DFT results

formula & space group & case & functional & remark & result & experimental value \\
\hline
rhombohedral La$_2$PbTiO$_6$ & No. 148 & - & MACE-MPA-0+D3(BJ) (machine-learned potential) & - & minimum optical phonon frequency ω$_{min}$ at the Γ point (imaginary modes negative) 67.50 1/cm & - \\
monoclinic HfZr$_3$O$_8$ & No. 12 & -1.5% [010] uniaxial strain & CHGNet 0.3.0 (machine-learned potential) & - & volume 13.1 Å³/atom & - \\
trigonal LiNbS$_2$ & No. 164 & - & SevenNet-0 (machine-learned potential) & - & volume 15.9 Å³/atom & LiNbS2 (P63/mmc): volume 15.49 Å³/atom (diffraction) \\
HfZr2WBr12 & R-3m, No. 166 & - & LDA & - & calculated E$_g$ 0.00 eV & - \\
rhombohedral BaFe$_2$TiO$_6$ & No. 146 & - & PBEsol & - & largest single-site spin moment (m$_{max}$) 3.621 Bohr magnetons & - \\
orthorhombic In$_2$PAs & No. 31 & - & PET-OMat-S (machine-learned potential) & - & formation enthalpy -0.23 eV/atom & - \\
orthorhombic HfW$_2$TiO$_8$ & No. 65 & -0.5% [001] uniaxial strain & PBEsol & - & density of states within about 0.4 eV of the Fermi energy 0.408 states/eV per atom; E$_{strained}$ − E$_{unstrained}$ 0.333 meV atom⁻¹; uniaxial tensile stress (negative in compression) -1.669 GPa & - \\
PbSe & - & sheet & WC & - & E$_{vac}$ − E$_{VBM}$ 4.52 eV & - \\
MoWS3Se & P3m1 & - & PBE+D3(BJ) & - & volume 17.9 Å³/atom & - \\
TaAsCl & - & sheet, +1.6% uniaxial strain along a shortest lattice vector & WC & doubtful: the cells may differ in a second way, such as a distortion that only some of them made, so their differences needn't come from the stated change & density of states within about 0.2 eV of the Fermi energy 0.424 states/eV per atom & - \\
tetragonal Sr$_2$CuCl$_4$I$_2$ & No. 139 & under an applied pressure of 4.5 GPa & r2SCAN & - & average distance from each atom to its closest neighbor 2.536 Å & - \\
tetragonal La$_2$CoO$_4$ & No. 139 & - & TPSS & - & density of states within about 0.2 eV of the Fermi energy 0.289 states/eV per atom; spin polarisation near the Fermi level -69.92 %; largest single-site spin moment (m$_{max}$) 1.299 Bohr magnetons & La2CoO4 (phase not stated): ordered moment 2.9 μB (single crystal, for Co, same in both magnetic phases, not corrected for zero-point reduction, neutron diffraction) \\
tetragonal Be$_{12}$Cr & No. 139 & - & WC & - & net magnetic moment μ 0.11 Bohr magnetons per atom & saturation moment per atom 0.023 μB (Mn12Th type) \\
rhombohedral CoNiSi$_4$ & No. 166 & - & LDA & - & formation enthalpy -0.58 eV/atom & - \\
cubic Sn$_7$Ge & No. 215 & - & PBEsol & doubtful & volume 33.5 Å³/atom & - \\
rhombohedral BiBPAs & No. 160 & - & r2SCAN & - & volume 22.3 Å³/atom & - \\
SnSi7 & R3 & - & RPBE & - & formation enthalpy 0.23 eV/atom & - \\
spinel sodium tungstate & - & biaxial ε$_∥$ = +2.4%, (001) plane & PBEsol & - & electron effective mass m* 0.57 m0 & - \\
Li5TaO5 & C2/m & +0.75% uniaxial strain along [100] & PBE & - & lattice parameter along the a axis 9.894 Å; cell parameter along the b axis 4.011 Å; lattice parameter c 5.846 Å; calculated density 4.471 g cm⁻³; average distance from each atom to its closest neighbor 1.978 Å; minimum first-shell distance around O 1.959 Å & - \\
rhombohedral PdIn & No. 166 & - & r²SCAN+rVV10 & - & calculated E$_g$ 0.00 eV & PdIn (B2, Pm-3m): band gap 0 eV (a metal, no gap) \\
orthorhombic InGaSeTe & No. 69 & - & PBE & doubtful: it includes the strain energy of another functional's geometry & formation enthalpy -0.38 eV/atom & - \\
Bi2InSbTe6 & - & sheet, +0.5% biaxial strain in its plane & PBE & - & E$_{strained}$ − E$_{unstrained}$ 0.223 meV atom⁻¹; mean in-plane 2D stress (positive = tensile) 0.325 N/m & - \\
tetragonal Ca$_2$ScNbO$_6$ & No. 123 & - & PBEsol & - & calculated density 4.101 g cm⁻³; average distance from each atom to its closest neighbor 2.096 Å; lattice parameter along the a axis 3.983 Å; lattice parameter c 8.017 Å; mean distance d$_{avg}$ of the 12 nearest atoms from the Ca site 2.837 Å & - \\
cubic gold (Au) & No. 225 & - & SevenNet-0 (machine-learned potential) & - & volume 18.1 Å³/atom & volume 16.96 Å³/atom (diffraction) \\